Calculated properties

WC run on GaN finished: cell volume per atom = 11 A^3/atom [measured: volume = 11.52 Å³/atom (diffraction)]
DFT (PBEsol) run on zinc-blende Sn0.5Ge0.5 finished: cell volume per atom = 29 A^3/atom